DFT results

| Crystal | Space group | System | Method | Remark | Result | observed |
|---|---|---|---|---|---|---|
| AuSc2 | #139 | - | GGA-PBEsol | - | bulk modulus B 78 GPa | - |
| monoclinic benzene (C6H6) | - | -3% biaxial strain in the (001) plane | rVV10 | - | atomic volume 9.0 A^3/atom | unstrained C6H6 (P21/c): volume = 8.31 Å³/atom (120 K, diffraction) |
| B3Nb2V2 | #12 | - | optB88-vdW | doubtful: it includes the strain energy of another functional's geometry | heat of formation -0.38 eV atom⁻¹ | - |
| HfZr2S5Te | P1 | -2% biaxial strain in the (001) plane | rev-vdW-DF2 | - | atomic volume 23.3 A^3/atom | - |
| SrBi2TiO6 | R3 | at 6 GPa | GGA-PBEsol | doubtful | average electron effective mass 1.38 m_e | - |
| Co4Fe2MnPt2 | #156 | - | PET-OMat-S (machine-learned potential) | - | atomic volume 12.6 A^3/atom | - |
| AlC4Cs2InO12 | #2 | on the lattice of Cs2AlGaC4O12 | rMS-RPBEl | doubtful | hole conductivity effective mass (directional harmonic mean) 4.417 m_e | - |
| Ti3MnS6 | R-3 | - | WC | - | N(E) within ~0.2 eV of E_F 0.433 states/eV per atom; spin polarization around the Fermi energy -22.53 %; maximum spin magnetic moment on a single atom 2.754 Bohr magnetons | - |
| CaNi4Sb2 | R-3m | - | r²SCAN | - | atomic volume 17.1 A^3/atom | - |
| FeGa5Ta | #123 | - | rSCAN | - | reflectance at 589 nm 50.69 %; refractive index at 589 nm 3.409; Im(ñ) at 589 nm 2.866; refractive index at 193 nm 1.541; Im(ñ) at 193 nm 3.208 | - |
| L10 NiFe | P4/mmm | +1.12% shear strain between [001] and [100] | EAM (force field) | - | E(ε) − E(0) 1.338 meV atom⁻¹; shear stress component 3.703 GPa | - |
| AlGaN2 | P3m1 | - | GW (G0W0 from PBE) | - | calculated energy band gap 4.31 eV | - |
| MoS2Se2Sn | #6 | at 8 GPa | rVV10 | - | atomic volume 20.2 A^3/atom | - |
| CoPt5 | C2/m | - | PET-OMat-S (machine-learned potential) | - | bulk modulus B 222 GPa | - |
| As4Ga2In3Sb | #8 | - | r²SCAN | - | atomic volume 27.3 A^3/atom | - |
| N5Nb4Zr | #12 | - | r²SCAN | - | mass density 8.004 g/cc; mean NN distance 2.187 angstrom; unit cell dimension a 10.60 angstrom; unit-cell parameter b 3.123 angstrom; c-axis lattice parameter 7.600 angstrom; conventional unit cell angle β 118.4 degrees | - |
| Lu3PtRu2 | #123 | - | SCAN | - | N(E) within ~0.2 eV of E_F 0.426 states/eV per atom | - |
| Al3CuNiPdZr3 | #174 | - | MACE-MPA-0 (machine-learned potential) | - | C44 71.24 GPa; polycrystalline Poisson's ratio ν (Hill average) 0.330; longitudinal sound velocity v_l (polycrystalline) 5.371 km s⁻¹; polycrystalline transverse sound velocity 2.707 km s⁻¹; Debye temperature (elastic) 352.4 K | - |
| AgGa2PSe2 | #119 | +1% biaxial strain in the (001) plane | HSE | - | calculated lowest direct band-gap energy E_dir 1.255 eV; E(ε) − E(0) 1.246 meV atom⁻¹; mean in-plane normal stress in the tension-positive convention 0.873 GPa | - |
| stibnite Sb2S3 | Pnma | - | Hartree-Fock | - | calculated energy band gap 6.81 eV | band gap = 1.7 eV (orthorhombic stibnite, single crystal, optical absorption) |
| A15 Nb3Pt | Pm-3n | -3% biaxial strain in the (110) plane | HSE12s | - | calculated energy band gap 0.00 eV | unstrained Nb3Pt (A15, Pm-3n): band gap = 0 eV (a metal, no gap) |
| GaBNSb | Cmm2 | - | r²SCAN+D3(BJ) | - | N(E) within ~0.2 eV of E_F 0.206 states/eV per atom; Fermi-surface average of v_F 6.572 10⁵ m/s | - |
| AgCu | R-3m | - | MEAM (force field) | - | C44 68.77 GPa; polycrystalline Poisson's ratio ν (Hill average) 0.348; longitudinal sound velocity v_l (polycrystalline) 4.457 km s⁻¹; polycrystalline transverse sound velocity 2.152 km s⁻¹; Debye temperature (elastic) 293.9 K | - |
| Ga4Mn | #229 | +2% biaxial strain in the (110) plane | HSE | not the ground state | calculated energy band gap 0.00 eV | unstrained Ga4Mn (Im-3m): band gap = 0 eV (a metal, no gap) |
| CPb4Si7 | #156 | - | PET-MAD-S 1.6 (machine-learned potential) | - | atomic volume 25.1 A^3/atom | - |
| Mg6Se5S | P-62m | - | MACE-MPA-0 (machine-learned potential) | - | atomic volume 20.6 A^3/atom | - |
| Ta4WSSe9 | R3m | - | rVV10 | - | atomic volume 22.2 A^3/atom | - |
| Hf2O6PbSr | #51 | Pmma order with 33% unlike pairs | PBE0 | doubtful: it includes the strain energy of another functional's geometry | ΔE relative to the Imm2 configuration 0.498 meV atom⁻¹ | - |
| MgCdS2 | P3m1 | - | DD-r²SCANH | - | calculated lowest direct band-gap energy E_dir 3.827 eV | - |
| Pb4HgS3Se2 | I4mm | - | r²SCAN | - | heat of formation -0.54 eV atom⁻¹ | - |
| ZnH12TeO9 | R3 | - | MACE-MPA-0 (machine-learned potential) | - | lowest optical phonon frequency at Γ (imaginary shown as negative) 85.67 cm⁻¹ | - |
| MnPd11 | #71 | spins ferromagnetic | GGA-PBEsol | - | unit cell dimension a 3.865 angstrom; unit-cell parameter b 7.747 angstrom; c-axis lattice parameter 11.60 angstrom; mass density 11.72 g/cc; mean NN distance 2.707 angstrom | - |